DFT results

| Crystal | Space group | Case | Theory | Result | experiment |
|---|---|---|---|---|---|
| Cd2SSe | R3m | under -3% of biaxial strain in the (0001) plane ({111} on the underlying cubic axes) | DFT (PBEsol) | lattice parameter along the a axis 4.086 Å; c-axis length 21.24 Å | - |
| AgAl3 | P-1, #2 | - | DFT (PBE) | lattice parameter along the a axis 2.882 Å; unit-cell edge length b 4.958 Å; c-axis length 9.543 Å | - |
| RuCuAl4 | R-3m, #166 | - | DFT (PBEsol) | lattice parameter along the a axis 4.079 Å; c-axis length 20.26 Å | - |
| TiRuO4 | P-421m, #113 | - | DFT (PBE) | lattice parameter along the a axis 4.665 Å; c-axis length 5.879 Å | - |
| SnMoS2Se2 | Pm, #6 | - | PBE+D3(BJ) | lattice parameter along the a axis 6.103 Å; unit-cell edge length b 3.429 Å; c-axis length 6.417 Å; ρ 5.759 g cm⁻³; average nearest-neighbor distance 2.479 Å; β (conventional cell) 110.3 degrees | - |
| Hf3Ta3BC5 | P1 | N substituting for C (site 1 of 5), 1 in 15 | DFT (PBEsol) | lattice parameter along the a axis 3.203 Å; unit-cell edge length b 6.426 Å; c-axis length 7.169 Å; average bond length at the dopant site (6 nearest neighbors) 2.272 Å; per-atom volume change ΔV/V_0 -0.233 % | - |
| tausonite (strontium titanate) | - | vanadium-on-Ti substitution, 25% V | DFT (PBE) | lattice parameter along the a axis 3.924 Å; average bond length at the dopant site (6 nearest neighbors) 1.935 Å; per-atom volume change ΔV/V_0 -1.280 % | - |
| HfWO4 | Pc, #7 | - | DFT (PBE) | lattice parameter along the a axis 5.062 Å; unit-cell edge length b 5.070 Å; c-axis length 5.331 Å; ρ 10.59 g cm⁻³; average nearest-neighbor distance 2.059 Å; β (conventional cell) 102.2 degrees | - |
| ZnSiN2 | P3m1 | In substituting for Si, under -0.75% of biaxial strain in the (0001) plane (on the ordered crystal's own axes), 11.1% In | DFT (PBEsol) | lattice parameter along the a axis 3.021 Å; c-axis length 5.285 Å; average bond length at the dopant site (4 nearest neighbors) 2.139 Å; per-atom volume change ΔV/V_0 1.094 % | - |
| WMo2 | P-3m1, #164 | - | r2SCAN meta-GGA | lattice parameter along the a axis 4.471 Å; c-axis length 2.737 Å | - |
| Hg2SSe | P3m1, #156 | - | DFT (PBEsol) | lattice parameter along the a axis 4.254 Å; c-axis length 6.963 Å; ρ 7.794 g cm⁻³; average nearest-neighbor distance 2.580 Å; separation of the closest pair of atoms 2.553 Å | - |
| BaCa2As2 | Cmc21, #36 | - | DFT (PBEsol) | lattice parameter along the a axis 4.626 Å; unit-cell edge length b 18.46 Å; c-axis length 7.059 Å; ρ 4.046 g cm⁻³; average nearest-neighbor distance 2.996 Å; separation of the closest pair of atoms 2.800 Å | - |
| gallium nitride (GaN) | - | - | DFT (PBE) | lattice parameter along the a axis 3.219 Å; c-axis length 5.245 Å; ρ 5.906 g cm⁻³; average nearest-neighbor distance 1.968 Å; average distance from Ga to its 4 nearest neighbors 1.970 Å | a = 3.19 Å (300 K), density 6.15 g/cm³ (wurtzite, 300 K) |
| sellaite (magnesium fluoride) | - | Zn-on-Mg substitution, 1 in 8 | r2SCAN meta-GGA | lattice parameter along the a axis 4.633 Å; c-axis length 3.057 Å; average bond length at the dopant site (6 nearest neighbors) 2.027 Å; per-atom volume change ΔV/V_0 0.825 % | - |
| La4Se3S | Pm-3m, #221 | Cl-on-S substitution, 1 in 4 | DFT (PBE) | lattice parameter along the a axis 6.062 Å; average bond length at the dopant site (6 nearest neighbors) 3.187 Å; per-atom volume change ΔV/V_0 0.357 % | - |
| SnGe3 | P3m1 | P substituting for Ge (site 3 of 9), 1 in 27 | DFT (PBEsol) | lattice parameter along the a axis 4.153 Å; c-axis length 20.58 Å; average bond length at the dopant site (4 nearest neighbors) 2.456 Å; per-atom volume change ΔV/V_0 -0.228 % | - |
| Mo2CoS4 | C2/m, #12 | - | DFT (PBE) | lattice parameter along the a axis 12.38 Å; unit-cell edge length b 3.202 Å; c-axis length 5.920 Å; ρ 5.902 g cm⁻³; average nearest-neighbor distance 2.332 Å; β (conventional cell) 114.7 degrees | a = 13.091, b = 3.277, c = 5.897 Å (diffraction, on the paper's own axes) |
| InGa3Se3S | P3m1 | Cd substituting for Ga (site 1 of 3), 16.7% Cd | PBE+D3(BJ) | lattice parameter along the a axis 3.812 Å; c-axis length 15.87 Å; average bond length at the dopant site (4 nearest neighbors) 2.612 Å; per-atom volume change ΔV/V_0 0.704 % | - |
| PbSnSSe | R3m, #160 | Al-on-Sn substitution, 1 in 7 | DFT (PBEsol) | lattice parameter along the a axis 4.179 Å; c-axis length 20.22 Å; average bond length at the dopant site (6 nearest neighbors) 2.573 Å; per-atom volume change ΔV/V_0 -1.987 % | - |
| orthorhombic germanium selenide | - | - | rev-vdW-DF2 | lattice parameter along the a axis 11.13 Å; unit-cell edge length b 3.905 Å; c-axis length 4.350 Å; ρ 5.328 g cm⁻³; average nearest-neighbor distance 2.576 Å; average layer-to-layer distance 5.563 Å | a = 10.833, b = 3.836, c = 4.395 Å (orthorhombic alpha-GeSe, single crystal, 250.7 K, Pnma setting, single-crystal XRD, on the paper's own axes), density 5.6 g/cm³ |
| Ge5Si | Cm, #8 | Ga-on-Si substitution, under +1.5% of biaxial strain in the (11-20) plane ({110} on the underlying cubic axes), 25% Ga | DFT (PBE) | lattice parameter along the a axis 7.104 Å; unit-cell edge length b 4.019 Å; c-axis length 10.03 Å; average bond length at the dopant site (4 nearest neighbors) 2.490 Å; per-atom volume change ΔV/V_0 0.055 % | - |
| CoNi2Si6 | Immm, #71 | - | DFT (PBEsol) | lattice parameter along the a axis 3.775 Å; unit-cell edge length b 5.346 Å; c-axis length 11.34 Å | - |
| Al2SeS | - | Bi-on-S substitution in a sheet, 1 in 8 | DFT (PBEsol) | lattice parameter along the a axis 3.673 Å; unit-cell edge length b 6.265 Å; thickness d from the bottommost to the topmost atom 5.691 Å; average bond length at the dopant site (3 nearest neighbors) 2.778 Å; areal strain based on area per atom 1.012 % | - |
| Si3As4 | P31c, #159 | Ga-on-Si substitution (site 2 of 2), 1 in 12 | DFT (PBEsol) | lattice parameter along the a axis 10.14 Å; c-axis length 7.158 Å; average bond length at the dopant site (4 nearest neighbors) 2.466 Å; per-atom volume change ΔV/V_0 0.388 % | - |